Relaxed structures from a DFT study of interstitial Ti in HfSiO4 (I41/amd)

They can include metastable forms and reference structures, such as a clean host or a free molecule. Learned potentials proposed many of the starting structures, and made any amorphous part.

A periodic cell (Hf16O64Si16Ti, charge -1, atomic moments summing to 0.8 μB), relaxed in r2SCAN with forces of up to 0.24 eV/Å left:
97
Lattice="6.5812 -6.5812 5.9708 6.5812 6.5812 5.9708 -6.5812 -6.5812 5.9708" pbc="T T T"
Ti 1.57 -0.121 2.365
O 1.278 -2.195 2.506
O -1.222 -1.724 2.66
Si 0.087 -1.439 3.704
Hf 3.325 1.672 3.724
O 3.164 -0.475 4.034
O 3.37 -2.908 4.174
O 0.06 -2.761 4.804
O -0.325 -0.412 5.035
Hf 0.023 -4.833 5.183
Si 3.257 -1.649 5.191
O -2.04 -4.854 5.585
O 2.077 -4.931 5.634
O 4.502 -4.949 5.638
O 2.049 1.607 5.622
O 4.475 1.577 5.609
O -4.478 -4.95 5.671
O 2.062 -1.618 6.289
O 4.486 -1.571 6.258
Si -3.212 -4.907 6.696
Si 3.29 -4.928 6.718
Hf -0.046 -1.62 6.71
Hf 6.561 -1.632 6.703
Si 3.267 1.63 6.7
Hf 6.56 4.851 6.782
O 6.465 2.765 7.041
O -0.002 -6.135 7.122
O 6.492 -6.075 7.09
O 0.008 -3.708 7.113
O 6.504 -3.676 7.116
O 6.58 0.391 7.143
O -3.024 -6.129 7.761
O 3.303 -6.133 7.809
O -3.295 -3.727 7.807
O 3.286 -3.696 7.78
O 3.275 0.437 7.801
O 3.281 2.857 7.764
Hf -3.156 -8.419 8.176
Hf 3.346 -8.223 8.206
Si 0.009 -4.919 8.193
Si 6.464 -4.859 8.219
Hf 3.266 -1.629 8.197
Si 6.574 1.629 8.191
O -1.119 -8.233 8.608
O 1.282 -8.209 8.631
O -1.224 -1.657 8.65
O 5.34 -1.651 8.628
O 7.779 -1.651 8.621
O 1.221 -1.617 8.624
O 7.773 -4.788 9.238
O -1.181 -4.874 9.302
O 1.228 -4.937 9.267
O 5.305 -4.848 9.326
O 7.802 1.635 9.259
O 5.37 1.669 9.275
Si 0.068 -8.22 9.699
Hf 3.259 -4.925 9.719
Si 0.011 -1.629 9.711
Si 6.565 -1.628 9.706
Hf 9.874 1.618 9.706
Hf 3.303 1.665 9.688
O 3.278 -9.44 10.107
O 3.311 -7.003 10.146
O 9.865 -2.853 10.129
O 3.205 -2.84 10.142
O 3.337 -0.403 10.111
O 9.865 -0.426 10.121
O 0.024 -9.431 10.78
O 0.017 -6.998 10.767
O 0.059 -2.86 10.774
O 6.586 -2.843 10.788
O 0.008 -0.402 10.766
O 6.571 -0.396 10.767
Hf -0.006 -11.511 11.19
Si 3.279 -8.24 11.203
Hf -0.018 -4.934 11.177
Si 3.29 -1.605 11.2
Si 9.867 -1.637 11.2
Hf 6.542 -4.937 11.253
O 2.053 -4.973 11.617
O 4.48 -4.929 11.612
O 4.537 -1.726 12.236
O 4.443 -8.325 12.332
O 2.041 -8.239 12.26
O 8.649 -1.625 12.266
O 11.073 -1.645 12.274
O 2.103 -1.45 12.315
Si 3.276 -5.024 12.681
Hf 6.609 -1.612 12.675
O 6.589 -3.705 13.107
O 6.593 -6.124 13.169
O 3.286 -6.235 13.749
O 3.336 -3.856 13.778
Hf 3.276 -8.258 14.197
Si 6.593 -4.899 14.211
O 5.372 -4.917 15.28
O 7.81 -4.886 15.284

A periodic cell (Hf16O64Si16Ti, charge +1, atomic moments summing to 0.9 μB), relaxed in r2SCAN with forces of up to 0.17 eV/Å left:
97
Lattice="6.5812 -6.5812 5.9708 6.5812 6.5812 5.9708 -6.5812 -6.5812 5.9708" pbc="T T T"
O -1.252 -1.722 2.666
O 1.2 -1.647 2.65
Si -0.032 -1.663 3.733
Hf 3.358 1.659 3.729
O 3.289 -0.43 4.123
O 3.3 -2.877 4.166
O 0.022 -2.873 4.808
O -0.027 -0.423 4.791
Hf 0.023 -4.95 5.199
Si 3.282 -1.639 5.221
O -2.057 -4.845 5.527
O 2.053 -4.95 5.643
O 4.457 -4.919 5.598
O 2.056 1.627 5.568
O 4.49 1.64 5.625
O -4.545 -5.076 5.903
O 2.064 -1.643 6.297
O 4.499 -1.626 6.299
Si -3.116 -4.862 6.714
Si 3.27 -4.942 6.716
Hf -0.006 -1.659 6.72
Hf 6.575 -1.635 6.711
Si 3.254 1.633 6.681
Hf 6.461 4.846 6.673
O -0.015 -6.153 7.12
O -0.017 -3.724 7.13
O 6.464 -3.692 7.111
O 6.589 0.403 7.118
O 6.596 2.811 7.102
O 6.189 -6.125 7.162
Ti -4.945 -6.504 7.446
O 3.291 -6.153 7.8
O -2.917 -6.125 7.755
O -3.186 -3.691 7.809
O 3.292 -3.725 7.79
O 3.257 0.425 7.773
O 3.245 2.841 7.772
Hf -3.189 -8.312 8.248
Hf 3.275 -8.231 8.197
Si 0.005 -4.942 8.204
Si 6.393 -4.865 8.205
Hf 3.282 -1.659 8.2
Si 6.589 1.615 8.19
O -1.152 -8.258 8.622
O 1.245 -8.221 8.625
O 5.347 -1.658 8.633
O 7.782 -1.668 8.611
O -1.223 -1.624 8.621
O 1.212 -1.643 8.624
O 7.828 -5.085 9.002
O 5.359 1.627 9.238
O 1.222 -4.95 9.278
O -1.183 -4.922 9.32
O 7.786 1.622 9.29
O 5.337 -4.847 9.394
Hf 3.319 1.633 9.633
Si 0.043 -8.236 9.709
Hf 3.253 -4.949 9.719
Si 6.573 -1.669 9.701
Si -0.007 -1.639 9.699
Hf 9.853 1.634 9.702
O 3.237 -9.481 10.123
O 3.297 -7.028 10.115
O 3.258 -2.873 10.11
O 9.826 -2.874 10.107
O 3.303 -0.423 10.129
O 9.845 -0.437 10.11
O 0.03 -9.455 10.782
O 0.012 -7.019 10.781
O -0.029 -2.878 10.752
O 6.621 -2.902 10.766
O -0.011 -0.43 10.798
O 6.56 -0.448 10.776
Hf -0.085 -11.503 11.19
Si 3.285 -8.249 11.189
Hf 0.003 -4.947 11.188
Si 3.309 -1.665 11.186
Si 9.812 -1.655 11.181
Hf 6.535 -4.948 11.26
O 2.07 -4.957 11.6
O 4.496 -4.954 11.653
O 2.076 -8.25 12.279
O 4.511 -8.239 12.257
O 2.074 -1.654 12.264
O 4.527 -1.721 12.255
O 11.006 -1.677 12.268
O 8.61 -1.639 12.266
Si 3.266 -4.964 12.701
Hf 6.581 -1.648 12.693
O 6.597 -6.156 13.116
O 6.608 -3.74 13.118
O 3.267 -6.177 13.772
O 3.261 -3.769 13.789
Hf 3.283 -8.215 14.181
Si 6.601 -4.948 14.209
O 7.799 -4.954 15.321
O 5.365 -4.943 15.265

A periodic cell (Hf16O64Si16Ti, charge +1, atomic moments summing to 2.6 μB), relaxed in r2SCAN with forces of up to 0.33 eV/Å left:
97
Lattice="6.5812 -6.5812 5.9708 6.5812 6.5812 5.9708 -6.5812 -6.5812 5.9708" pbc="T T T"
Ti 1.637 0.078 1.488
O -1.249 -1.727 2.657
O 1.194 -1.654 2.662
Si -0.037 -1.665 3.737
Hf 3.339 1.649 3.734
O 3.302 -0.44 4.118
O 3.301 -2.881 4.158
O 0.016 -2.874 4.813
O -0.037 -0.424 4.79
Hf 0.026 -4.947 5.197
Si 3.284 -1.643 5.22
O -2.043 -4.834 5.531
O 2.062 -4.953 5.638
O 4.467 -4.926 5.603
O 2.06 1.619 5.582
O 4.496 1.636 5.63
O -4.517 -5.018 5.826
O 2.064 -1.644 6.292
O 4.498 -1.634 6.298
Si 3.277 -4.945 6.716
Si -3.129 -4.837 6.696
Hf -0.008 -1.657 6.718
Hf 6.573 -1.633 6.708
Si 3.261 1.63 6.69
Hf 6.467 4.829 6.673
O -0.016 -6.156 7.118
O -0.012 -3.726 7.129
O 6.476 -3.687 7.106
O 6.586 0.403 7.118
O 6.595 2.814 7.105
O 6.221 -6.111 7.185
O -2.947 -6.112 7.734
O 3.292 -6.156 7.801
O -3.2 -3.688 7.814
O 3.288 -3.727 7.79
O 3.262 0.42 7.779
O 3.248 2.844 7.774
Hf -3.191 -8.335 8.246
Hf 3.272 -8.234 8.205
Si -0.001 -4.945 8.202
Si 6.404 -4.837 8.223
Hf 3.283 -1.658 8.201
Si 6.587 1.612 8.194
O -1.167 -8.263 8.622
O 1.236 -8.221 8.62
O 5.349 -1.66 8.63
O 7.785 -1.664 8.613
O -1.223 -1.634 8.621
O 1.211 -1.645 8.627
O 7.794 -5.018 9.092
O 5.358 1.627 9.242
O 1.213 -4.953 9.281
O -1.192 -4.927 9.315
O 7.791 1.623 9.287
O 5.319 -4.834 9.388
Hf 3.308 1.633 9.647
Si 0.036 -8.243 9.706
Hf 3.25 -4.947 9.723
Si 6.574 -1.663 9.699
Si -0.009 -1.643 9.699
Hf 9.859 1.621 9.703
O 3.238 -9.471 10.119
O 3.294 -7.025 10.114
O 3.26 -2.873 10.105
O 9.831 -2.878 10.112
O 3.312 -0.424 10.129
O 9.851 -0.443 10.114
O 0.025 -9.46 10.777
O 0.006 -7.024 10.775
O -0.028 -2.881 10.76
O 6.62 -2.89 10.771
O -0.026 -0.44 10.801
O 6.563 -0.445 10.777
Hf -0.065 -11.513 11.184
Si 3.282 -8.244 11.19
Hf -0.001 -4.961 11.185
Hf 6.546 -4.949 11.245
Si 3.312 -1.665 11.181
Si 9.82 -1.661 11.184
O 2.065 -4.957 11.604
O 4.498 -4.954 11.648
O 2.071 -8.247 12.277
O 4.508 -8.242 12.259
O 2.081 -1.656 12.256
O 4.524 -1.726 12.262
O 11.023 -1.682 12.268
O 8.621 -1.639 12.269
Si 3.269 -4.97 12.695
Hf 6.584 -1.654 12.686
O 6.594 -6.161 13.111
O 6.608 -3.737 13.115
O 3.269 -6.178 13.772
O 3.261 -3.768 13.785
Hf 3.284 -8.213 14.18
Si 6.594 -4.951 14.199
O 7.795 -4.962 15.306
O 5.361 -4.946 15.26

A periodic cell (Hf16O64Si16Ti, charge +3, atomic moments summing to 0.9 μB), relaxed in r2SCAN with forces of up to 0.33 eV/Å left:
97
Lattice="6.5812 -6.5812 5.9708 6.5812 6.5812 5.9708 -6.5812 -6.5812 5.9708" pbc="T T T"
O -1.211 -1.708 2.635
O 1.241 -1.485 2.639
Si -0.014 -1.609 3.734
Hf 3.396 1.698 3.772
O 3.32 -0.421 4.105
O 3.321 -2.855 4.159
O 0.061 -2.837 4.78
O -0.027 -0.379 4.794
Hf 0.036 -4.919 5.194
Si 3.296 -1.613 5.23
O -2.064 -4.831 5.521
O 2.067 1.647 5.55
O 2.065 -4.931 5.645
O 4.47 -4.925 5.615
O 4.509 1.679 5.633
O -4.568 -5.106 5.999
O 2.073 -1.619 6.295
O 4.513 -1.607 6.301
Hf 6.387 4.795 6.64
Si 3.274 -4.921 6.729
Si -3.091 -4.818 6.719
Hf 0.006 -1.633 6.724
Hf 6.581 -1.605 6.722
Si 3.256 1.658 6.676
O -0.03 -6.135 7.116
O -0.01 -3.706 7.118
O 6.441 -3.682 7.093
O 6.595 0.436 7.112
O 6.63 2.851 7.114
O 6.297 -6.14 7.171
Ti -4.936 -6.422 7.462
O -3.005 -6.14 7.753
O 3.321 -6.135 7.808
O -3.149 -3.683 7.832
O 3.301 -3.707 7.808
O 3.265 0.45 7.765
O 3.251 2.873 7.761
Hf 3.269 -8.203 8.222
Si 0.017 -4.921 8.196
Si 6.382 -4.818 8.206
Hf 3.285 -1.635 8.201
Si 6.609 1.633 8.195
Hf -3.096 -8.369 8.286
O -1.142 -8.256 8.636
O 1.248 -8.186 8.618
O 7.787 -1.656 8.612
O -1.222 -1.608 8.625
O 1.218 -1.619 8.63
O 5.35 -1.644 8.636
O 7.859 -5.106 8.925
O 5.377 1.663 9.234
O -1.179 -4.924 9.309
O 1.226 -4.93 9.279
O 7.804 1.641 9.29
O 5.355 -4.832 9.404
Hf 3.348 1.659 9.588
Si 0.071 -8.217 9.718
Hf 3.256 -4.919 9.732
Si -0.004 -1.613 9.695
Si 6.576 -1.647 9.703
Hf 9.852 1.626 9.718
O 3.243 -9.463 10.124
O 3.313 -7.008 10.116
O 9.82 -2.854 10.112
O 3.23 -2.836 10.143
O 3.318 -0.378 10.131
O 9.853 -0.421 10.113
O 0.051 -9.436 10.783
O 0.018 -7.002 10.782
O -0.031 -2.855 10.766
O 6.63 -2.882 10.772
O -0.029 -0.422 10.82
O 6.561 -0.427 10.781
Hf -0.105 -11.463 11.151
Si 3.296 -8.228 11.193
Hf 0.022 -4.957 11.177
Si 3.304 -1.609 11.191
Si 9.801 -1.635 11.177
Hf 6.523 -4.922 11.309
O 2.068 -4.939 11.606
O 4.495 -4.917 11.662
O 2.085 -8.238 12.283
O 4.523 -8.226 12.26
O 4.502 -1.707 12.289
O 11.014 -1.675 12.26
O 8.624 -1.606 12.278
O 2.05 -1.485 12.285
Si 3.264 -4.948 12.701
Hf 6.603 -1.623 12.676
O 6.607 -6.131 13.13
O 6.622 -3.708 13.134
O 3.277 -6.146 13.784
O 3.241 -3.73 13.782
Hf 3.292 -8.185 14.172
Si 6.615 -4.923 14.22
O 5.364 -4.903 15.263
O 7.805 -4.935 15.345

A periodic cell (Hf16O64Si16Ti), relaxed in r2SCAN with forces of up to 0.34 eV/Å left:
97
Lattice="6.5812 -6.5812 5.9708 6.5812 6.5812 5.9708 -6.5812 -6.5812 5.9708" pbc="T T T"
O 1.182 -1.602 2.646
O -1.264 -1.726 2.674
Si -0.04 -1.654 3.731
Hf 3.313 1.615 3.675
O 3.318 -0.443 4.145
O 3.284 -2.878 4.166
O 0.036 -2.868 4.802
O -0.039 -0.419 4.796
Hf 0.043 -4.951 5.181
Si 3.289 -1.655 5.229
O -2.02 -4.845 5.507
O 2.059 -4.954 5.641
O 4.456 -4.899 5.601
O 2.046 1.607 5.579
O 4.492 1.63 5.625
O -4.488 -5.017 5.844
O 2.066 -1.645 6.301
O 4.5 -1.648 6.312
Si -3.077 -4.876 6.694
Si 3.276 -4.944 6.717
Hf -0.007 -1.66 6.714
Hf 6.576 -1.646 6.707
Si 3.257 1.624 6.673
Hf 6.499 4.915 6.666
O 0.002 -6.156 7.119
O -0.008 -3.729 7.12
O 6.462 -3.703 7.133
O 6.586 0.404 7.118
O 6.612 2.832 7.1
O 6.094 -6.131 7.206
Ti -4.945 -6.428 7.442
O -2.829 -6.131 7.72
O 3.273 -6.155 7.801
O -3.181 -3.702 7.792
O 3.284 -3.729 7.8
O 3.266 0.416 7.77
O 3.241 2.836 7.766
Hf 3.277 -8.234 8.188
Si 0.001 -4.944 8.202
Si 6.355 -4.878 8.229
Hf 3.282 -1.66 8.206
Si 6.598 1.629 8.179
Hf -3.224 -8.25 8.251
O -1.156 -8.27 8.626
O 1.243 -8.232 8.627
O -1.227 -1.653 8.604
O 5.344 -1.666 8.641
O 7.779 -1.67 8.61
O 1.21 -1.645 8.618
O 7.776 -5.03 9.061
O 5.364 1.634 9.224
O 1.217 -4.954 9.279
O -1.181 -4.903 9.318
O 7.793 1.619 9.285
O 5.301 -4.842 9.418
Hf 3.318 1.638 9.631
Si 0.039 -8.255 9.715
Hf 3.235 -4.951 9.736
Si -0.015 -1.659 9.687
Si 6.574 -1.669 9.704
Hf 9.877 1.642 9.704
O 3.239 -9.476 10.115
O 3.287 -7.026 10.118
O 3.241 -2.87 10.115
O 9.816 -2.88 10.094
O 3.315 -0.419 10.123
O 9.848 -0.445 10.11
O -0.013 -2.883 10.749
O 0.041 -9.464 10.797
O 0.008 -7.027 10.78
O 6.621 -2.897 10.774
O -0.053 -0.449 10.77
O 6.568 -0.446 10.772
Si 3.282 -8.25 11.187
Hf -0.016 -4.941 11.187
Si 3.317 -1.656 11.186
Si 9.816 -1.67 11.177
Hf -0.033 -11.556 11.253
Hf 6.535 -4.944 11.264
O 2.064 -4.962 11.605
O 4.492 -4.946 11.667
O 4.512 -8.245 12.248
O 4.539 -1.725 12.246
O 2.077 -8.253 12.281
O 11.009 -1.689 12.265
O 2.095 -1.61 12.268
O 8.61 -1.648 12.263
Si 3.259 -4.952 12.712
Hf 6.579 -1.654 12.703
O 6.591 -6.166 13.118
O 6.615 -3.746 13.126
O 3.268 -6.177 13.773
O 3.245 -3.749 13.789
Hf 3.281 -8.223 14.18
Si 6.598 -4.959 14.217
O 5.363 -4.956 15.263
O 7.81 -4.979 15.309

A periodic cell (Hf16O64Si16Ti, charge -2), relaxed in r2SCAN with forces of up to 0.18 eV/Å left:
97
Lattice="6.5812 -6.5812 5.9708 6.5812 6.5812 5.9708 -6.5812 -6.5812 5.9708" pbc="T T T"
O -1.236 -1.624 2.649
O 1.202 -1.645 2.639
Si -0.012 -1.649 3.712
Hf 3.312 1.642 3.956
O 3.269 -2.847 4.108
O 3.329 -0.438 4.183
O 0.019 -2.872 4.78
O -0.001 -0.442 4.783
Hf 0.163 -4.94 5.228
Si 3.3 -1.671 5.23
O 4.488 -4.939 5.374
O -4.634 -4.938 5.543
O -2.02 -4.939 5.566
O 2.192 -4.94 5.619
O 2.085 1.641 5.74
O 4.513 1.642 5.799
O 4.508 -1.71 6.312
O 2.082 -1.595 6.289
Hf 0.034 -1.668 6.693
Hf 6.59 -1.666 6.713
Hf 6.59 4.95 6.712
Si 3.474 -4.939 6.773
Si 3.277 1.642 6.841
O 0.25 -6.207 7.109
O 6.491 -6.13 7.101
O 0.252 -3.671 7.109
O 6.491 -3.749 7.101
Si -2.206 -4.939 7.177
O 6.593 0.412 7.157
O 6.595 2.871 7.158
Ti -4.936 -4.941 7.462
Si 5.497 -4.939 7.747
O 3.04 -6.207 7.816
O -3.199 -6.13 7.823
O -3.201 -3.75 7.825
O 3.04 -3.671 7.815
O 3.276 0.406 7.868
O 3.275 2.877 7.869
Hf -3.299 -8.213 8.212
Hf 3.257 -8.211 8.231
Si -0.183 -4.939 8.152
Hf 3.257 -1.668 8.232
Si 6.556 1.642 8.221
O 1.209 -8.283 8.636
O -1.218 -8.169 8.613
O -1.218 -1.712 8.613
O 5.345 -1.673 8.62
O 7.784 -1.653 8.61
O 1.209 -1.595 8.636
O 1.099 -4.939 9.306
O 5.348 1.642 9.281
O 7.792 1.641 9.287
O 5.311 -4.941 9.358
O 7.926 -4.94 9.381
O -1.197 -4.941 9.55
Si -0.009 -8.208 9.694
Hf 3.128 -4.939 9.696
Si -0.009 -1.671 9.694
Si 6.57 -1.65 9.683
Hf 9.866 1.642 9.663
Hf 3.27 1.642 9.812
O 3.293 -9.437 10.142
O 3.272 -7.007 10.146
O 3.272 -2.872 10.145
O 9.851 -0.451 10.078
O 3.292 -0.442 10.143
O 9.909 -2.86 10.154
O -0.037 -9.441 10.741
O -0.037 -0.438 10.742
O 0.022 -7.033 10.818
O 6.58 -2.857 10.752
O 0.022 -2.847 10.817
O 6.6 -0.426 10.75
Hf -0.021 -11.521 10.97
Hf 6.602 -4.939 11.083
Si 3.303 -8.231 11.213
Hf 0.006 -4.939 11.233
Si 3.303 -1.649 11.213
Si 9.882 -1.627 11.201
O 2.08 -4.939 11.608
O 4.524 -4.939 11.614
O 4.527 -8.255 12.276
O 2.088 -8.235 12.286
O 8.664 -1.702 12.26
O 2.089 -1.646 12.286
O 4.527 -1.625 12.276
O 11.09 -1.587 12.283
Si 3.317 -4.939 12.675
Hf 6.615 -1.63 12.663
O 6.596 -6.175 13.027
O 6.597 -3.704 13.027
O 3.278 -6.169 13.738
O 3.279 -3.711 13.739
Si 6.595 -4.939 14.054
Hf 3.282 -8.247 14.184
O 5.36 -4.939 15.097
O 7.788 -4.94 15.155

A periodic cell (Hf16O64Si16Ti, charge -2, atomic moments summing to 1.7 μB), relaxed in r2SCAN with forces of up to 0.30 eV/Å left:
97
Lattice="6.5812 -6.5812 5.9708 6.5812 6.5812 5.9708 -6.5812 -6.5812 5.9708" pbc="T T T"
Ti 1.645 1.642 1.492
O -1.226 -1.631 2.646
O 1.219 -1.618 2.635
Si 0 -1.641 3.71
Hf 3.258 1.641 3.958
O 3.276 -2.846 4.112
O 3.323 -0.44 4.183
O 0.036 -2.871 4.771
O -0.011 -0.448 4.793
Hf 0.18 -4.939 5.23
Si 3.296 -1.669 5.232
O 4.506 -4.942 5.381
O -4.606 -4.94 5.467
O -2 -4.938 5.552
O 2.212 -4.941 5.628
O 2.077 1.642 5.769
O 4.514 1.642 5.793
O 4.507 -1.709 6.31
O 2.082 -1.596 6.295
Hf 0.032 -1.668 6.687
Hf 6.574 -1.654 6.705
Hf 6.574 4.939 6.707
Si 3.506 -4.939 6.774
Si 3.289 1.641 6.843
O 0.228 -6.206 7.105
O 6.5 -6.155 7.113
O 0.231 -3.673 7.106
O 6.502 -3.724 7.111
Si -2.235 -4.937 7.156
O 6.599 0.412 7.157
O 6.6 2.871 7.156
O -3.209 -6.155 7.812
O 3.061 -6.205 7.819
Si 5.526 -4.939 7.769
O -3.212 -3.723 7.814
O 3.06 -3.674 7.819
O 3.298 0.402 7.865
O 3.297 2.881 7.865
Si -0.215 -4.939 8.15
Hf -3.283 -8.226 8.22
Hf 3.26 -8.21 8.239
Hf 3.259 -1.669 8.237
Si 6.575 1.642 8.221
O 1.209 -8.281 8.63
O -1.216 -8.171 8.615
O -1.216 -1.71 8.614
O 5.356 -1.669 8.616
O 7.799 -1.679 8.606
O 1.209 -1.597 8.63
O 1.079 -4.939 9.296
O 5.372 1.642 9.283
O 7.812 1.64 9.284
O 5.291 -4.938 9.373
O -1.216 -4.942 9.543
O 7.897 -4.94 9.459
Si -0.004 -8.21 9.692
Hf 3.112 -4.94 9.695
Si -0.005 -1.669 9.693
Si 6.581 -1.657 9.68
Hf 9.886 1.642 9.681
Hf 3.284 1.642 9.811
O 3.299 -9.431 10.132
O 9.856 -0.453 10.081
O 3.302 -0.448 10.132
O 3.257 -7.008 10.155
O 3.255 -2.871 10.154
O 9.904 -2.858 10.153
O -0.032 -9.44 10.741
O -0.033 -0.44 10.742
O 6.615 -0.428 10.742
O 0.015 -7.034 10.814
O 0.015 -2.846 10.814
O 6.573 -2.849 10.764
Hf 0.033 -11.521 10.966
Hf 6.586 -4.94 11.086
Si 3.291 -8.238 11.216
Hf -0.012 -4.94 11.213
Si 3.291 -1.641 11.215
Si 9.877 -1.629 11.203
O 2.06 -4.94 11.611
O 4.5 -4.939 11.613
O 2.072 -8.26 12.289
O 4.517 -8.251 12.278
O 8.664 -1.7 12.266
O 2.073 -1.617 12.29
O 4.516 -1.631 12.279
O 11.088 -1.59 12.282
Si 3.298 -4.94 12.675
Hf 6.612 -1.63 12.659
O 6.575 -6.179 13.03
O 6.576 -3.699 13.03
O 3.272 -6.169 13.739
O 3.271 -3.71 13.739
Si 6.583 -4.939 14.053
Hf 3.298 -8.234 14.187
O 5.358 -4.939 15.103
O 7.796 -4.939 15.126

A periodic cell (Hf16O64Si16Ti, charge -1, atomic moments summing to 0.9 μB), relaxed in r2SCAN with forces of up to 0.30 eV/Å left:
97
Lattice="6.5812 -6.5812 5.9708 6.5812 6.5812 5.9708 -6.5812 -6.5812 5.9708" pbc="T T T"
Ti 1.648 1.642 1.494
O -1.222 -1.623 2.641
O 1.221 -1.616 2.635
Si 0.002 -1.638 3.709
Hf 3.321 1.641 3.989
O 3.276 -2.847 4.11
O 3.334 -0.44 4.178
O 0.029 -2.868 4.772
O 0.003 -0.437 4.785
Hf 0.175 -4.939 5.228
Si 3.298 -1.67 5.231
O 4.5 -4.94 5.378
O -4.656 -4.939 5.553
O -2.017 -4.939 5.554
O 2.207 -4.94 5.622
O 2.081 1.642 5.741
O 4.513 1.642 5.799
O 4.509 -1.713 6.312
O 2.084 -1.597 6.294
Hf 0.033 -1.668 6.686
Hf 6.574 -1.639 6.71
Hf 6.575 4.923 6.71
Si 3.489 -4.939 6.771
Si 3.277 1.641 6.843
O 0.228 -6.202 7.105
O 6.549 -6.13 7.121
O 0.228 -3.677 7.105
O 6.549 -3.748 7.121
Si -2.226 -4.939 7.16
O 6.599 0.414 7.156
O 6.6 2.87 7.156
O 3.063 -6.202 7.819
O -3.256 -6.133 7.802
Si 5.517 -4.939 7.766
O -3.256 -3.746 7.803
O 3.062 -3.678 7.819
O 3.281 0.405 7.868
O 3.281 2.877 7.868
Hf -3.283 -8.241 8.216
Hf 3.258 -8.209 8.241
Si -0.198 -4.94 8.153
Hf 3.257 -1.67 8.239
Si 6.566 1.642 8.223
O 1.207 -8.282 8.631
O -1.218 -8.166 8.613
O -1.218 -1.715 8.613
O 5.359 -1.675 8.612
O 7.802 -1.681 8.605
O 1.207 -1.597 8.631
O 1.084 -4.94 9.302
O 5.356 1.642 9.277
O 7.801 1.641 9.287
O 5.309 -4.94 9.371
O 7.946 -4.94 9.374
O -1.209 -4.939 9.547
Si -0.007 -8.21 9.693
Hf 3.117 -4.94 9.698
Si -0.007 -1.67 9.693
Si 6.583 -1.66 9.68
Hf 9.869 1.643 9.669
Hf 3.288 1.642 9.808
O 3.288 -9.443 10.14
O 9.915 -2.857 10.148
O 9.858 -0.45 10.08
O 3.288 -0.437 10.14
O 3.262 -7.011 10.153
O 3.262 -2.868 10.153
O -0.043 -9.439 10.748
O -0.043 -0.44 10.748
O 6.61 -0.431 10.743
O 0.014 -7.032 10.815
O 6.585 -2.861 10.755
O 0.015 -2.847 10.815
Hf -0.032 -11.521 10.928
Hf 6.582 -4.94 11.089
Si 3.289 -8.241 11.216
Hf 0.006 -4.94 11.225
Si 3.29 -1.639 11.216
Si 9.88 -1.627 11.202
O 2.07 -4.939 11.609
O 4.515 -4.939 11.618
O 2.069 -8.263 12.29
O 4.514 -8.257 12.283
O 8.666 -1.701 12.265
O 2.07 -1.616 12.291
O 4.513 -1.623 12.284
O 11.09 -1.585 12.283
Si 3.306 -4.94 12.673
Hf 6.614 -1.63 12.657
O 6.592 -6.175 13.028
O 6.593 -3.705 13.028
O 3.271 -6.167 13.739
O 3.271 -3.712 13.739
Si 6.594 -4.939 14.055
Hf 3.298 -8.218 14.184
O 5.357 -4.939 15.096
O 7.794 -4.939 15.154

A periodic cell (Hf16O64Si16Ti, charge -4), relaxed in r2SCAN with forces of up to 0.17 eV/Å left:
97
Lattice="6.5812 -6.5812 5.9708 6.5812 6.5812 5.9708 -6.5812 -6.5812 5.9708" pbc="T T T"
O 1.159 -1.858 2.712
O -1.279 -1.685 2.695
Si -0.059 -1.704 3.745
Hf 3.148 1.647 3.816
O 3.277 -2.834 4.123
O 3.26 -0.413 4.138
O -0.025 -2.888 4.846
O -0.041 -0.465 4.788
Hf 0.196 -4.943 5.229
Si 3.285 -1.636 5.202
O 4.523 -4.923 5.391
O -4.461 -4.897 5.512
O -1.951 -4.879 5.521
O 2.211 -4.931 5.629
O 2.075 1.652 5.723
O 4.538 1.619 5.814
O 4.501 -1.678 6.29
O 2.075 -1.55 6.274
Hf 0.037 -1.652 6.705
Hf 6.584 -1.654 6.692
Si 3.51 -4.872 6.768
Si 3.283 1.649 6.805
Hf 6.684 5.013 6.767
O 0.188 -6.169 7.109
Si -2.215 -4.841 7.119
O 6.614 -3.762 7.122
O 0.308 -3.628 7.141
O 6.625 2.852 7.13
O 6.63 0.387 7.167
O 6.283 -6.182 7.26
Ti -4.938 -5.321 7.458
O -2.999 -6.182 7.669
O 3.103 -6.167 7.816
Si 5.504 -4.838 7.808
O -3.323 -3.764 7.808
O 2.979 -3.626 7.782
O 3.269 0.415 7.85
O 3.262 2.885 7.842
Hf -3.39 -8.155 8.157
Hf 3.273 -8.2 8.21
Si -0.22 -4.874 8.156
Hf 3.254 -1.652 8.22
Si 6.593 1.644 8.203
O 1.213 -8.254 8.639
O -1.221 -8.167 8.605
O -1.211 -1.678 8.636
O 5.367 -1.688 8.598
O 7.803 -1.684 8.609
O 1.215 -1.549 8.649
O 5.369 1.643 9.241
O 1.079 -4.931 9.296
O 7.809 1.63 9.3
O 5.243 -4.877 9.406
O 7.76 -4.91 9.414
O -1.232 -4.924 9.533
Si -0.022 -8.206 9.688
Hf 3.095 -4.942 9.694
Si 6.584 -1.66 9.681
Si 0.006 -1.636 9.722
Hf 9.909 1.669 9.677
Hf 3.298 1.652 9.796
O 3.298 -9.421 10.12
O 3.318 -2.888 10.077
O 9.887 -2.846 10.139
O 3.33 -0.464 10.138
O 9.864 -0.447 10.081
O 3.259 -7.001 10.165
O 6.614 -0.422 10.731
O -0.016 -9.429 10.758
O 0.008 -7.028 10.814
O 0.015 -2.835 10.8
O 6.578 -2.842 10.773
O 0.033 -0.415 10.788
Hf 0.148 -11.519 11.117
Hf 6.574 -4.931 11.1
Si 3.289 -8.24 11.214
Hf -0.036 -4.911 11.218
Si 3.351 -1.704 11.179
Si 9.895 -1.623 11.208
O 2.064 -4.95 11.595
O 4.504 -4.938 11.655
O 2.135 -1.865 12.213
O 4.572 -1.685 12.23
O 2.069 -8.266 12.285
O 4.505 -8.271 12.298
O 8.66 -1.673 12.258
O 11.093 -1.585 12.291
Si 3.279 -4.938 12.691
Hf 6.601 -1.62 12.686
O 6.604 -6.166 13.044
O 6.61 -3.696 13.054
O 3.239 -6.196 13.726
O 3.247 -3.731 13.766
Si 6.588 -4.933 14.092
Hf 3.288 -8.236 14.203
O 5.329 -4.967 15.076
O 7.796 -4.931 15.173
